First-principles data

Task: estimate the GFN1-xTB (tight binding) result for cubic BAs [F-43m] (at 8 GPa).
Answer: calculated VBM–CBM gap 1.15 eV
When BAs (zincblende, F-43m) at ambient pressure is measured, the band gap is 1.82 eV.

Q: What does PBEsol give for hexagonal lanthanum oxide [P-3m1, no. 164] (+1.2% isotropic strain within the (0001) plane) (remark: without LO-TO splitting)?
A: The highest-frequency Γ mode without LO–TO splitting is 436 cm^-1.
As measured, unstrained La2O3 (P-3m1) has a highest zone-centre phonon of 408 cm⁻¹ (single crystal, Raman spectroscopy).

Task: estimate the PBEsol on HSE06 bands + spin-orbit coupling result for aluminum antimonide (+4.5% isotropic strain within the (001) plane).
Answer: orientation-averaged electron mobility at 300 K 520.0 cm²/Vs, mean electron mobility in the plane of strain at 300 K 681.4 cm²/Vs, μ_n (300 K, normal to strain plane) 197.2 cm²/Vs, μ_p at 300 K (isotropic average) 1607 cm²/Vs, mean in-plane hole mobility at 300 K (plane of strain) 1169 cm²/Vs and hole mobility μ_h normal to the plane of strain at 300 K 2482 cm²/Vs
Measurements on unstrained AlSb (F-43m) find an electron mobility of 200 cm²/(V s) (295 K, Hall mobility). Measurements on unstrained AlSb (ZnS type, F-43m) find a hole mobility of 420 cm²/(V s).

Q: What does LDA give for orthorhombic AlAs3In2 [Imm2, no. 44]?
A: The volume is 25.5 A^3/atom.